Calculated properties

According to PBEsol, rock-salt SrTe has an ε(0) of 12.
According to PBEsol, ScGa2AlO6 (space group R3) has an ε(0) of 16.
According to PBEsol, sodium indium cobalt oxide (Na3InCo2O6) (space group C2/m) (remark: doubtful) has an ε(0) of 12.
At the PBE level, SiC2N4 (space group Pn-3m) shows an ε(0) of 5.
According to PBE, ordered MgTe0.75Se0.25 (space group P-43m) has an ε(0) of 8.
At the PBEsol level, α-CsCl (space group Pm-3m) shows an ε(0) of 8. In experiments on it, the static permittivity is 7.2.
At the PBEsol level, defect chalcopyrite ZnGa2Te4 (space group I-4) (remark: doubtful) shows an ε(0) of 14.
According to PBE, Na2TaNbO6 (space group R3) has an ε(0) of 64.
According to PBEsol, Zn2TeS (space group P-4m2) (remark: doubtful) has an ε(0) of 11.
According to r2SCAN, Ba4F4BrClI2 (space group I4mm) has an ε(0) of 9.
At the PBEsol level, LN-type ZnTiO3 shows an ε(0) of 37. Measurements on ZnTiO3 (R-3) find a static permittivity of 19 (microwave dielectric resonator).
According to PBEsol, scandium indium aluminum nitride (Sc3InAl2N6) (space group Cm) (remark: doubtful) has an ε(0) of 38.
According to PBEsol, yttrium tantalum niobium oxide (Y2TaNbO8) (space group C2) has an ε(0) of 20.
According to PBE, Zr2TiSiO8 (space group I-4m2) has an ε(0) of 19.
At the PBE level, ZnSiN2 (space group R3m) (remark: doubtful) shows an ε(0) of 11.
According to PBE, calcium magnesium fluoride (CaMgF4) (space group I4_1md) has an ε(0) of 7.
At the PBE level, TiGe2O6 (space group C2) shows an ε(0) of 7.
According to PBE, yttrium scandium oxide (YScO3) (space group R3c) has an ε(0) of 20. As measured, YScO3 (amorphous) has a static permittivity of 17 (film).
According to r2SCAN, Th4O4SeS3 (space group I4mm) has an ε(0) of 25.
At the r2SCAN level, rock-salt NaF (space group Fm-3m) shows an ε(0) of 5. When it is measured, the static permittivity is 5.08 (298 K, at 5 kHz).
At the PBEsol level, Rb2NiF6 (space group Fm-3m) shows an ε(0) of 5.
At the PBE+D3(BJ) level, CdI2-type MgCl2 shows an ε(0) of 5.
At the PBE level, TiNiSi (space group F-43m) (remark: doubtful) shows an ε(0) of 28.
At the PBEsol level, Hf2TiSiO8 (space group I-4m2) shows an ε(0) of 17.
According to PBEsol, Zn2PI (space group P3m1) (remark: doubtful) has an ε(0) of 11.
At the PBEsol level, hafnium zirconium titanium oxide (Hf2ZrTiO8) (space group I-4) shows an ε(0) of 42.
According to PBEsol, magnesium cadmium zinc sulfide (MgCdZnS3) (space group C222_1) has an ε(0) of 8.
According to PBE, cubic perovskite KZnF3 has an ε(0) of 10. Experimentally, it has a static permittivity of 8.6 (single crystal, infrared reflectivity at room temperature).
At the PBE level, Ag2TaSbO6 (space group R-3) shows an ε(0) of 30.
According to PBE, B1 LiF has an ε(0) of 11. Measurements on it find a static permittivity of 8.9.
According to PBEsol, alpha-LiGaO2 (space group R-3m) has an ε(0) of 16. Experimentally, LiGaO2 (Pna21) has a static permittivity of 8.5 (for longitudinal-wave transducer element).
At the PBE level, dolomite-type BaB2TiO6 shows an ε(0) of 19. Measurements on it find a static permittivity of 11.5 (ceramic, at microwave frequency).